Simulation summary

With PET-MAD-S 1.6 (machine-learned potential), we obtain for In₄PSb₃ [P-4m2, #115] (remark: without LO-TO splitting) a top optical phonon of 274 cm⁻¹.
Calculations on CoPd3Si4 [Pm] with DFT-PBE (remark: doubtful: it includes the strain energy of another functional's geometry) yield an energy of formation of -0.5 eV per atom.
With DFT-PBEsol, we obtain for MnPtNi2 [Pmm2] (+2% biaxial strain in the (001) plane) a longest distance from Mn to its first shell of neighbours of 2.754 Å and a strain normal to the (001) plane of -1.782 %.
Calculations on Hf₂N₅Ti₃ [Immm, #71] ((010) biaxial strain, ε = -1.5%) with PET-OMAD-S (machine-learned potential) yield a volume of 10 Å³ per atom.
Calculations on Cd₃Se₂Te₂Zn [Amm2, #38] with DFT-r2SCAN yield a longest distance from Cd to its first shell of neighbours of 2.811 Å.
Calculations on MnNiPdPt [Pmmm, #47] with DFT (LDA) yield a net moment of 1.1 μB per atom.
Calculations on α-Ti [P6₃/mmc, #194] ((0001) biaxial strain, ε = -0.5%) with DFT-PBE yield a density of states within about 0.2 eV of the Fermi level of 1.090 states/eV per atom, a mean Fermi velocity of 2.713 10⁵ m/s, an energy relative to the unstrained cell of 0.805 meV/atom and a mean in-plane stress, positive in tension of -0.972 GPa.
Calculations on Cs2TiF6 [P-3m1] (+0.75% biaxial strain in the (0001) plane) with DFT-PBEsol yield a volume of 18 Å³ per atom. Experiment gives unstrained Cs2TiF6 (P-3m1) a volume of 18.59 Å³/atom (295 K, diffraction).
Calculations on zinc-blende CdS [F-43m] (at 6 GPa) with DFT-PBEsol yield a lattice constant a of 5.678 Å, a density of 5.242 g/cm³, a mean distance to the nearest neighbour of 2.459 Å, a shortest distance from Cd to its first shell of neighbours of 2.459 Å, a longest distance from Cd to its first shell of neighbours of 2.459 Å and a change in volume of -7.744 %. Experiment gives CdS (cubic, F-43m) at ambient pressure a density of 4.82 g/cm³. Experiment gives CdS (zincblende, F-43m) at ambient pressure a = 5.82 Å (300 K).
With DFT-PBE, we obtain for a 2D sheet of BiCdClO₂ an ionization potential of 6.8 eV.
Calculations on Y2O3 [P42/mcm] with DFT-r2SCAN yield a theoretical band gap of 0.9 eV. Measurements on Y2O3 (Ia-3) find a band gap of 5.6 eV (approximate).
Calculations on HfPtSe₄ [C2/m, #12] ((100) biaxial strain, ε = +3.6%) with PBE+D3(BJ) yield a volume of 23 Å³ per atom.